DFT (PBEsol) run on (11-20) MgCdTe2 surface (P3m1), 9.2 Å thick layer finished: calculated band gap = 2.07 eV
hybrid DFT (HSE06) run on Li4Ti2SiGeO10 (P-4m2) finished: calculated band gap = 5.35 eV
PBE+D3(BJ) run on SnGe (R-3m) finished: calculated band gap = 0.00 eV
PBE+D3(BJ) run on hexagonal La2O3 finished: calculated band gap = 3.83 eV [observed: band gap = 6.0 eV]
HSE06@PBE run on (010) α-PbF2 surface, 7.7 Å thick layer finished: calculated band gap = 5.73 eV [observed: bulk PbF2 (cubic, Fm-3m): band gap = 5.0 eV]
DFT (PBEsol) run on (110) Li2SiO3 surface (Cmc21), 9.3 Å thick layer finished: calculated band gap = 4.33 eV
PBE+D4 run on GaAlN2 (R3m) finished: calculated band gap = 2.74 eV
DFT-LDA run on Mo2S2SeTe (Cm), freestanding sheet, 1 layer thick finished: calculated band gap = 1.35 eV
hybrid DFT (HSE06) run on Cu4OSe (P-43m) finished: calculated band gap = 2.56 eV
DFT (r2SCAN) run on ZnCdTe2 (P-4m2) finished: calculated band gap = 1.38 eV
revPBE+D3(BJ) run on (001) K2NiF4-type Ba2PbO4 surface, 13.4 Å thick layer finished: calculated band gap = 1.36 eV [observed: bulk Ba2PbO4 (tetragonal, I4/mmm): band gap = 1.7 eV (powder)]
BLYP run on Ti4C3N (R-3m), (11-20) surface, 7.6 Å film finished: calculated band gap = 0.00 eV
DFT (PBEsol) run on Ge2SiN4 (P21/m) finished: calculated band gap = 2.76 eV
PBE+D3(BJ) run on CuGaI4 (C2/m), sheet, 3 layers finished: calculated band gap = 0.00 eV
DFT (PBEsol) run on YbSi, thin film exposing the (001) face, thickness ~8 Å, Sb replacing the outermost Si atoms (remark: 4f levels left out) finished: calculated band gap = 0.00 eV
DFT (PBEsol) run on (100) t-HfO2 surface, 8.9 Å thick layer finished: calculated band gap = 3.27 eV [observed: bulk HfO2 (monoclinic, P21/c): band gap = 5.7 eV]
HSE06@PBE run on AlN (F-43m), (110) surface, 9.3 Å film finished: calculated band gap = 3.92 eV [observed: bulk AlN (zinc blende, F-43m): band gap = 5.34 eV (indirect)]
hybrid DFT (HSE06) run on Sc2Au2SnGe (P-4m2) finished: calculated band gap = 0.41 eV
revPBE+D3 run on (010) CaCdS2O8 surface (Amm2), 6.9 Å thick layer finished: calculated band gap = 4.02 eV
HSE06@PBE run on RbCdF3 (Pm-3m) finished: calculated band gap = 5.02 eV
HSEsol run on (10-10) MgZnSe2 surface (R-3m), 4.4 Å thick layer finished: calculated band gap = 0.89 eV
HSEsol run on HfZrSe4 (C2/m), sheet, 1 layer finished: calculated band gap = 1.00 eV
DFT (PBEsol) run on (010) Mg2HgZnSe4 surface (Cm), 4.2 Å thick layer finished: calculated band gap = 2.34 eV
HSE06@PBE run on (11-20) GeSi5 surface (P3m1), 5.8 Å film with H-terminated surfaces finished: calculated band gap = 2.15 eV
DFT (PBEsol) run on (11-20) TiTaSi2 surface (P-6m2), 5.8 Å thick layer finished: calculated band gap = 0.00 eV
HSE06@PBE run on AuAlAsBr (Cc) finished: calculated band gap = 2.01 eV
PBE0 run on K2Na2OCl2 (I4/mmm) finished: calculated band gap = 3.23 eV
hybrid DFT (HSE06) run on ScAl4InN6 (C2/m) finished: calculated band gap = 3.76 eV
hybrid DFT (HSE06) run on trigonal Se (remark: doubtful: the result may owe much to the strain of another method's geometry) finished: calculated band gap = 1.08 eV [observed: band gap = 1.84 eV (gray, helical chains)]
DFT-LDA run on Ge2BiSbTe5 (Cm), (010) surface, 12.1 Å film finished: calculated band gap = 0.61 eV
vdW-DF2 run on (100) MgPb surface (C2/m), 16.4 Å thick layer finished: calculated band gap = 0.00 eV
DFT (PBE) run on (001) GeSiO4 surface (P21/c), 4.7 Å thick layer finished: calculated band gap = 4.09 eV